Computed values

Within HSE06@PBE, Al2 S3 in R-3c, no. 167 (-1.5% biaxial strain in the (0001) plane) is found to have a calculated smallest direct gap of 3.520 eV. As measured, unstrained Al2 S3 (α, P61) has a band gap of 4.1 eV (300 K). Al3 Ga1 N4 in Pm, no. 6 was studied in HSE06@PBE, where its calculated smallest direct gap equals 4.902 eV. Experimentally, Al0.75Ga0.25N (alloy, wurtzite, P63mc) has a band gap of 5.25 eV (film, 300 K, deep-UV photoluminescence). Within DFT (LDA), beta-InGaO3 (-0.8% biaxial strain in the (001) plane) is found to have a calculated smallest direct gap of 1.625 eV. In the lab, unstrained InGaO3 (β-Ga2O3 type, C2/m) shows a band gap of 3.3 eV (approximate). Within PBE+D3(BJ), S2 Zr1 in P-3m1, no. 164 (-2.25% biaxial strain in the (0001) plane, other dimensions held) is found to have a calculated smallest direct gap of 1.326 eV. Within GW (G₀W₀@PBE), HfO2 in Pca21 is found to have a calculated smallest direct gap of 6.223 eV. Measurements on HfO2 (monoclinic, P21/c) find a smallest direct gap of 5.61 eV (powder, 300 K, diffuse reflectance). Al1 As4 Li1 Sn2 in I-4, no. 82 (at 3 GPa) was studied in PBE+D3(BJ), where its calculated smallest direct gap equals 0.721 eV. Within HSE03, wurtzite InN in P63mc (+2.4% biaxial strain in the (0001) plane) (remark: doubtful: the step to a band edge, which was taken from another method's bands, may not hold here) is found to have a calculated smallest direct gap of 0.195 eV. In the lab, unstrained InN (P63mc) shows a band gap of 0.7 eV (approximate). Ge4 S1 Se2 Te1 in Pm, no. 6 (-1% uniaxial strain along [010]) was studied in rev-vdW-DF2, where its calculated smallest direct gap equals 0.728 eV. Ca2 O6 Pb1 Ti1 in Amm2, no. 38 was studied in PBEsol+U, where its calculated smallest direct gap equals 1.734 eV. A two-dimensional crystal of Ge1 In1 Sb1 Se4 was studied in HSE06@PBE, where its calculated smallest direct gap equals 0.933 eV. CaMgAsI in Pmm2 was studied in DFT-PBE, where its calculated smallest direct gap equals 1.347 eV. S1 Te2 Zn3 in C222, no. 21 (+2.4% biaxial strain in the (001) plane) was studied in HSE06@PBE, where its calculated smallest direct gap equals 1.918 eV. Within DFT-PBE, a two-dimensional crystal of Bi1 I6 Sb1 (-2% uniaxial strain along a shortest lattice vector) is found to have a calculated smallest direct gap of 2.436 eV. Within r2SCAN0, Se8 Sn3 Zr1 in P-3m1, no. 164 (-1.5% uniaxial strain along [1-100]) is found to have a calculated smallest direct gap of 1.552 eV. SrC2N2Se2 in C2/c (-2.4% uniaxial strain along [001]) was studied in DFT-PBEsol, where its calculated smallest direct gap equals 3.154 eV. As1 In3 P2 in P3m1, no. 156 was studied in WC (remark: doubtful: the gap is so narrow that the bands may be crossed or inverted), where its calculated smallest direct gap equals 0.100 eV.